{"formula": "VNiSi", "sg": "F-43m, No. 216", "case": "(110)-oriented surface, 9.7 Å thick", "xc": "optB88-vdW", "remark": "doubtful", "density of electronic states g(E) within roughly 0.2 eV on either side of the Fermi level [states/eV per atom]": 0.809}
{"formula": "SrZn2P2", "sg": "P-3m1, No. 164", "case": "As_P defect, 1 of 12 replaced", "xc": "HSE06", "theoretical largest gap near EF [eV]": 1.428, "theoretical HOMO-LUMO energy gap ΔEHL [eV]": 1.428, "experiment": "SrZn2P2 (P-3m1): optical gap = 1.7 eV (an indirect gap, at an unstated temperature, from a diffuse-reflectance Tauc plot, on a powder)"}